{"formula": "octasulfur monoxide", "sg": "Pca2₁", "xc": "rev-vdW-DF2", "formation energy from the elements [eV atom⁻¹]": -0.14}
{"formula": "AuAsTe", "sg": "P2₁2₁2₁", "xc": "HSE06", "calculated band gap [eV]": 0.89}
{"formula": "Cs3As7", "sg": "P21/m", "xc": "PBEsol", "volume [Å3/atom]": 37.8, "measured": "Cs3As7 (Pbca): volume 36.98 Å³/atom (diffraction)"}
{"formula": "HfIr2B2", "sg": "Fddd", "xc": "r2SCAN", "modulus of rigidity (G) [GPa]": 77, "Young's modulus [GPa]": 208}
{"formula": "BeCN₂", "sg": "Cm", "xc": "r2SCAN+rVV10, quasi-harmonic to first order", "r²SCAN orientation-averaged coefficient of linear thermal expansion at 300 K [ppm/°C]": 6.6, "average linear thermal expansion coefficient from 300 to 1000 K calculated with r2SCAN [ppm/°C]": 8.9, "average Grüneisen parameter at 300 K (r2SCAN)": 0.84}
{"formula": "Ba2SrCaO4", "sg": "P-3m1", "xc": "HSEsol", "calculated band gap [eV]": 4.21}
{"formula": "MnNiCl₆", "sg": "R-3", "xc": "r2SCAN+U+rVV10", "bulk modulus [GPa]": 43}
{"formula": "IrSiS", "sg": "P2₁/c", "xc": "r2SCAN", "formation energy from the elements [eV atom⁻¹]": -0.64}
{"formula": "WFePb₂O₆", "sg": "R-3", "xc": "r2SCAN+rVV10", "formation energy from the elements [eV atom⁻¹]": -1.79}
{"formula": "FeHPO3", "sg": "P21", "xc": "r2SCAN+U", "volume [Å3/atom]": 13.4}
{"formula": "CsZrF5", "sg": "Imma", "xc": "r2SCAN", "formation energy from the elements [eV atom⁻¹]": -3.80}
{"formula": "CrVF6", "sg": "R-3", "xc": "r2SCAN+rVV10", "formation energy from the elements [eV atom⁻¹]": -3.22}
{"formula": "AlTc₂Np", "sg": "Fm-3m", "xc": "r2SCAN", "max. atomic moment [μB]": 2.96, "saturation magnetic polarisation Js [T]": 0.48, "abs(P(EF)) [%]": 15, "lowest energy among non-FM spin configurations, referenced to FM [meV per magnetic atom]": 91}
{"formula": "Zn₃Ni₄B₂", "sg": "C2/m", "xc": "r2SCAN", "volume [Å3/atom]": 10.4}
{"formula": "SrLaCrRuO6", "sg": "P21", "xc": "r2SCAN", "max. atomic moment [μB]": 2.22}
{"formula": "silver thiophosphate", "sg": "Pmn2₁", "xc": "r2SCAN", "net magnetic moment μ [Bohr magnetons per atom]": 0.00}